DFT results

InGaAs$_2$ (P3m1, no. 156), +0.75% (11$\bar{2}$0) biaxial strain / PET-MAD-S 1.6 (machine-learned potential) / E(ε) − E(0) 1.081 meV/atom / average in-plane stress (tensile positive) 0.897 GPa
WMoTe$_4$ (P$\bar{6}$m2, no. 187) / r²SCAN+rVV10 / lowest q = 0 optical phonon frequency ν$_{opt}$ (minus sign if imaginary) 21.98 cm^-1
Ti$_2$W$_5$ (Fmmm, no. 69) / PET-OMAD-S (machine-learned potential) / lowest q = 0 optical phonon frequency ν$_{opt}$ (minus sign if imaginary) 36.92 cm^-1
TaV$_2$MoO$_6$ (R3, no. 146), [0001] axis strained uniaxially by +1% / DFT (r2SCAN) (remark: doubtful) / calculated band gap 0.0 eV
InGa$_2$Al$_3$As$_6$ (Cm, no. 8) / DFT (PBEsol) / a-axis length 21.13 Å / unit-cell edge length b 4.069 Å / lattice constant c 7.036 Å / density ρ 4.568 g/cm3 / average nearest-neighbor distance 2.469 Å / β (conventional cell) 109.4 degrees
ScGe$_2$SbSe$_5$ (P3m1, no. 156), [1$\bar{1}$00] axis strained uniaxially by +3% / rev-vdW-DF2 / a-axis length 4.043 Å / lattice constant c 15.88 Å / density ρ 5.323 g/cm3 / average nearest-neighbor distance 2.703 Å / smallest first-neighbour distance of germanium 2.697 Å / distance from Ge to its farthest first-shell neighbor 3.011 Å
FeGa$_2$Te$_4$ (P$\bar{4}$2m, no. 111), +3% (001) biaxial strain / DFT (PBEsol) (remark: not the ground state) / perpendicular strain ε$_⊥$ along the (001) normal -3.224 %
Ti (P6/mmm) / DFT (r2SCAN) / volume 17 Å³ per atom; vs measured: Ti (P63/mmc): volume 17.66 Å³/atom (diffraction)